Computed values

[N12] CrAs2 (space group Pnn2): maximum atom-resolved spin moment = 1.835 μ_B
[HSE] Mn2S3 (space group R-3c): maximum atom-resolved spin moment = 3.445 μ_B
[HSE] high-temperature V3O5, at 7.5 GPa: maximum atom-resolved spin moment = 1.755 μ_B; vs experimental value: V3O5 (P2/c) at ambient pressure: ordered moment 1.05 μB (for V, 1.5 K, neutron powder diffraction)
[PBEsol+U] RbCrSe2 (space group R-3m), spins up-down-up-down: maximum atom-resolved spin moment = 3.128 μ_B, total energy with respect to the solution started from parallel spins = 96.98 meV per Cr atom
[GGA-PBEsol] Ba3HfMn2O9 (space group P-3m1), +3% shear strain between [0001] and [11-20]: maximum atom-resolved spin moment = 2.542 μ_B, ΔE vs. the undeformed cell = 3.778 meV per atom, τ = 3.268 GPa
[GGA-PBEsol] Ag2CrSe2F (space group Pmmn), spins alternating (010) planes: maximum atom-resolved spin moment = 2.701 μ_B, energy difference ΔE relative to the ferromagnetically initialised solution = 63.00 meV per Cr atom
[MGGAC] Ca2RhZnO6 (space group C2/m): maximum atom-resolved spin moment = 1.535 μ_B
[Hartree-Fock] Li2CrBr4 (space group C2/m): maximum atom-resolved spin moment = 3.810 μ_B